C7H9Cl3GaN (P-1): calculated and measured properties

Volume. Calculations give 12.39 Å³/atom with r²SCAN+rVV10. Measurements give 13.16 Å³/atom (143 K, diffraction).